Calculations on SnSi3C4 (P-43m) (-0.8% uniaxial strain along [111]) with DFT-LDA yield a lowest zone-centre optic mode frequency (negative when imaginary) of 221.8 1/cm, an average high-frequency dielectric constant of 7.827 and a mean long-wavelength refractive index of 2.798.

Calculations on GaAs (gallium monoarsenide) (+1% biaxial strain in the (110) plane) with MACE-MPA-0 (machine-learned potential) yield a lowest zone-centre optic mode frequency (negative when imaginary) of 241.2 1/cm.

With HSE, we obtain for MnCl2 (manganese dichloride) (C2/m) (-1% biaxial strain in the (001) plane) a net spin moment of 0.00 μ_B/atom.

Calculations on Pb3S2Se (I4/mmm) (+2.4% biaxial strain in the (001) plane) with GGA-PBE yield an electron effective mass of 0.16 m0.

With GGA-PBE, we obtain for WMo3S8 (P-6m2) (+2% biaxial strain in the (0001) plane, other dimensions held) an orientationally averaged effective hole mass (harmonic average) of 0.644 m0.

Calculations on PtPd3Si4 (Pm) with r²SCAN yield a calculated VBM–CBM gap of 0.00 eV.

Calculations on willemite-II trisilicon tetranitride (+3% biaxial strain in the (001) plane, other dimensions held) with PET-OMat-S+D3(BJ) (machine-learned potential) yield a strain energy of 29.94 meV atom⁻¹ and an average in-plane stress (tensile positive) of 15.62 GPa.

Calculations on ordered Al0.75In0.25As (P-43m) with GGA-PBE yield a cell parameter a of 5.839 Å, a calculated density of 4.132 g/cm^3, a nearest-neighbor distance averaged over all atoms of 2.512 Å, a shortest Al–neighbor distance in the first coordination shell of 2.494 Å and a maximum distance from Al to its first-shell neighbors of 2.494 Å.

With GGA-PBE, we obtain for ordered In0.25Ga0.25Al0.5Sb (P1) (P1 order with 58% unlike pairs) (remark: doubtful: the gap is so narrow that the bands may be inverted) an electron effective mass of 0.02 m0.

Calculations on WTiO4 (Cmmm) with r²SCAN (remark: doubtful: it includes the strain energy of another functional's geometry) yield a ΔE_f of -2.62 eV atom⁻¹.

With GFN1-xTB (tight binding), we obtain for Ga5BAs6 (P3m1) (+3% biaxial strain in the (10-10) plane, other dimensions held) a strain energy of 17.53 meV atom⁻¹ and an average in-plane stress (tensile positive) of 3.914 GPa.

With r²SCAN, we obtain for CdZnPbO4 (Pmma) a volume of 13.5 Å³ per atom.

Calculations on ScTaNb2Mn2 (Imm2) (-3% biaxial strain in the (001) plane, other dimensions held) with GGA-PBEsol yield a nearest-neighbor distance averaged over all atoms of 2.601 Å, a shortest Nb–neighbor distance in the first coordination shell of 2.495 Å and a maximum distance from Nb to its first-shell neighbors of 2.971 Å.

Calculations on ordered W0.5Mo0.5O3 (Imma) (at 4.5 GPa) with GGA-PBEsol yield a calculated VBM–CBM gap of 0.17 eV.

With GFN1-xTB (tight binding), we obtain for Ti7SiC8 (P3m1) a lowest zone-centre optic mode frequency (negative when imaginary) of -41.37 1/cm.

Calculations on Co3Pt (Pm-3m) with SevenNet-l3i5 (machine-learned potential) yield a lowest zone-centre optic mode frequency (negative when imaginary) of -57.88 1/cm.

Calculations on Ti3CoPd2Ge3 (Amm2) with DFT-LDA yield a calculated VBM–CBM gap of 0.00 eV.

Calculations on IrPtSi2 (Pmn2_1) (+1% uniaxial strain along [100], other dimensions held) with GGA-PBEsol yield a N(E) within ~0.2 eV of E_F of 0.131 states/eV per atom.

Calculations on TaOTe (Pmn2_1) with GGA-PBEsol yield a calculated density of 10.18 g/cm^3, a nearest-neighbor distance averaged over all atoms of 2.292 Å, a cell parameter a of 3.547 Å, a lattice parameter b of 5.335 Å, a lattice parameter c of 5.594 Å and a mean bond length between the Te site and its 3 nearest neighbours of 2.857 Å.

With rev-vdW-DF2, we obtain for β-tin(II) selenide (Cmcm) a calculated VBM–CBM gap of 0.23 eV. As measured, SnSe (orthorhombic (GeS-type, Pnma)) has a band gap of 0.99 eV (single crystal, 20 K, x-polarised optical absorption).

With PW91, we obtain for Na2CoMnO4 (I-4m2) a largest atomic spin magnetic moment of 3.535 Bohr magnetons.

With PET-OMAD-S (machine-learned potential), we obtain for ordered In0.5Ga0.125Sc0.375N (P3m1) a B_0 of 141 GPa.

With MACE-MPA-0+D3(BJ) (machine-learned potential), we obtain for Ba2ZrSnO6 (Fm-3m) a volume of 14.7 Å³ per atom.

With DFT-LDA, we obtain for Zr2GeSiO8 (Cmmm) an orientationally averaged effective hole mass (harmonic average) of 1.751 m0.

Calculations on BiO2 (dibismuth tetroxide) (P4_2/mnm) with DFT-LDA yield a N(E) within ~0.2 eV of E_F of 0.372 states/eV per atom.

With PBE+D3(BJ), we obtain for SnMoS2Se2 (P3m1) (+0.8% biaxial strain in the (0001) plane) a strain perpendicular to the (0001) plane of -0.728 %.

Calculations on wurtzite aluminium antimonide (P6_3mc) with DFT-LDA yield a calculated VBM–CBM gap of 0.93 eV. In experiments on AlSb (F-43m), the band gap is 1.6 eV.

With LDA+U, we obtain for BaSnTi2O6 (Pmm2) an orientationally averaged effective hole mass (harmonic average) of 0.647 m0.

Calculations on CsW3Cl9 (P-3) (-1.6% biaxial strain in the (0001) plane) with GGA-PBEsol (remark: doubtful: the average over energy may be far from the value at the Fermi level itself, and can even change the other way) yield a N(E) within ~0.4 eV of E_F of 0.383 states/eV per atom.

With GGA-PBEsol, we obtain for a nanosheet of GeP (germanium monophosphide) (+0.5% biaxial strain in its plane) an ionization potential (IP) of 5.67 eV.

Calculations on CdAs2O6 (cadmium metaarsenate) (P-31m) with PET-OMat-S (machine-learned potential) yield a B_0 of 128 GPa.

With DFT-LDA, we obtain for ordered Mg0.5Zn0.5O (P3m1) (remark: doubtful: it includes the strain energy of another functional's geometry) a ΔE_f of -2.31 eV atom⁻¹.